H2K2S (No. 15) | MACE-MPA-0 (machine-learned potential) (remark: without LO-TO splitting) | highest zone-center phonon frequency 4385 cm-1
CdO6SiY2 (No. 148) | PBEsol | calculated smallest direct gap 4.004 eV
C4SiV2W (No. 156) | HSE06 | bulk modulus 238 GPa
BiKLi2S4 (No. 121) | PBEsol | bulk modulus 26 GPa
Pb2Zr (No. 63) | PBEsol | density of states within about 0.2 eV of the Fermi level 0.377 states/eV per atom | shear modulus (Hill average) 35.23 GPa | Young's modulus (Hill average) 92.28 GPa | Poisson's ratio (Hill average) 0.310 | longitudinal speed of sound in a polycrystal 3.354 km/s | transverse speed of sound in a polycrystal 1.761 km/s
L12 Pt3Sn, biaxial ε∥ = +1%, (111) plane | MACE-MPA-0 (machine-learned potential) | lowest optical phonon at the zone centre (negative if imaginary) 76.10 cm⁻¹
ordered Sc0.5Al0.5N (No. 12) | PBEsol | density 4.225 g/cm³ | mean distance to the nearest neighbour 2.093 Å | lattice constant a 10.03 Å | lattice constant b 3.022 Å | lattice constant c 5.259 Å | β of the conventional cell 99.47 °
CoIn2 (No. 140) | PBEsol | formation energy -0.01 eV/atom
N2NbZr (No. 59) | r²SCAN | density 7.734 g/cm³ | mean distance to the nearest neighbour 2.226 Å | lattice constant a 3.176 Å | lattice constant b 4.512 Å | lattice constant c 6.357 Å | mean distance from the Nb site to its 6 nearest neighbours 2.245 Å
GeSe6TiZr (No. 146) | PET-OMat-S (machine-learned potential) (remark: doubtful: it includes the strain energy of another functional's geometry) | formation energy -0.80 eV/atom
Bi2GeSeTe3 (No. 160) | HSE06 (remark: doubtful) | calculated band gap 0.28 eV
BeCd3Mg2Te6 (No. 156) | r²SCAN | calculated smallest direct gap 1.637 eV
GaPt3 (No. 69) | PET-OMat-S (machine-learned potential) | volume 15.5 Å³/atom; vs observed: GaPt3 (P4/mbm): volume = 14.76 Å³/atom (diffraction)
Pb6STe6Zn (No. 160) | HSE06 | density 7.765 g/cm³
BeHg3S4 (No. 215) | HSE06 | formation energy -0.44 eV/atom
BeNNa (No. 194) | MACE-MPA-0 (machine-learned potential) | bulk modulus 94 GPa
CdMnTe2 (No. 115) | HSE06 | highest zone-centre vibration of the computed cell 183.3 cm⁻¹ | largest spin moment on one atom 4.670 μB | energy of mixing from CdTe and MnTe in the F-43m structure -5.866 meV/atom
Pd3PtSr2 (No. 166), biaxial ε∥ = -0.8%, (10-10) plane | PBEsol | volume 19.4 Å³/atom
ordered Zr0.5Ti0.5S3 (No. 6) | r2SCAN+D3(BJ)-ATM | calculated band gap 0.87 eV
Ag2GaLuS4 (No. 82) | optB88-vdW+U | calculated band gap 1.58 eV
Ag2HgCl2Br2 (C2) | PBEsol | formation energy -0.49 eV/atom
B2GeMgO6 (No. 148) | r2SCAN+rVV10 | calculated smallest direct gap 5.577 eV
B2GaNP2 (No. 156) | TASK | hole mass (harmonic mean over directions) 0.330 m_e
LiPdSiY (No. 216) | AM05 | volume 16.3 Å³/atom
C5HfSi4 (No. 8) | PET-OMat-S (machine-learned potential) | shear modulus (Hill average) 57.37 GPa | Young's modulus (Hill average) 151.2 GPa | Poisson's ratio (Hill average) 0.318 | longitudinal speed of sound in a polycrystal 6.561 km/s | transverse speed of sound in a polycrystal 3.390 km/s | elastic Debye temperature 498.1 K
CaCs2F2H2 (No. 139), under 2 GPa | PBE0+SOC | lowest optical phonon at the zone centre (negative if imaginary) 54.36 cm⁻¹
Al2BLaOs2 (No. 123) | optB88-vdW | lowest optical phonon at the zone centre (negative if imaginary) 82.50 cm⁻¹
ordered Cd0.2Mg0.8O (No. 119), [001]–[100] shear strain: +6.75% | r²SCAN | mean distance to the nearest neighbour 1.993 Å | shortest distance from Mg to its first shell of neighbours 1.969 Å | longest distance from Mg to its first shell of neighbours 1.999 Å
AgCsMgSe2 (No. 67) | HSE06 | volume 31.3 Å³/atom
ordered Cd0.5Hg0.5S (No. 115), under 8 GPa | AM05 | volume 23.0 Å³/atom
GeMgO6Y2 (No. 148) | r²SCAN | mean electron effective mass 0.93 m_e
scheelite-type O4ScV, biaxial ε∥ = +2%, (110) plane | HSE06 | calculated band gap 3.78 eV; vs observed: unstrained O4ScV (I41/amd): optical gap = 3.49 eV (77 K, lowest band of the luminescence excitation spectrum)